Computed values

AlCNb$_2$ MAX phase; r²SCAN; length of lattice vector c 13.938 Å [experiment: c = 13.83 Å (211 MAX phase, powder, X-ray diffraction)]
nickel phosphorus trisulfide in C2/m; r²SCAN; length of lattice vector c 6.901 Å; crystallographic angle β 106.73 degrees [experiment: c = 6.632 Å (on the paper's own axes)]
Au$_2$Zr in I4/mmm; r²SCAN; length of lattice vector c 8.822 Å [experiment: a = 3.544, c = 8.732 Å (MoSi2 type)]
AlB2-type titanium diboride; GGA-PBEsol; length of lattice vector c 3.186 Å [experiment: c = 3.228 Å (hexagonal)]
CaP$_2$Zn$_2$ in P$\bar{3}$m1; r²SCAN; length of lattice vector c 6.815 Å [experiment: a = 4.038, c = 6.836 Å (trigonal P-3m1 Zintl phase, powder X-ray diffraction refinement)]
calcium iodide in P$\bar{3}$m1; GGA-PBEsol; length of lattice vector c 7.093 Å [experiment: c = 6.96 Å (CdI2 type)]
tistarite (titanium(III) oxide); r²SCAN; length of lattice vector c 13.745 Å [experiment: a = 5.148, c = 13.636 Å (298 K)]
2-manganese tetraphosphide in P$\bar{1}$; r²SCAN; length of lattice vector c 5.847 Å; interaxial angle alpha 107.24 degrees; crystallographic angle β 115.87 degrees; angle between the a and b axes 93.72 degrees [experiment: a = 5.861, b = 5.104, c = 5.836 Å (diffraction, on the paper's own axes)]
defect chalcopyrite zinc gallium selenide; HSE; length of lattice vector c 10.961 Å [experiment: a = 5.496, c = 10.99 Å (thiogallate)]
Ti2AlC MAX phase in P63/mmc; r²SCAN; length of lattice vector c 13.707 Å [experiment: a = 3.04, c = 13.6 Å (MAX phase)]
CdI2-type TiCl2 in P-3m1; GGA-PBE; length of lattice vector c 7.143 Å [experiment: a = 3.561, c = 5.875 Å]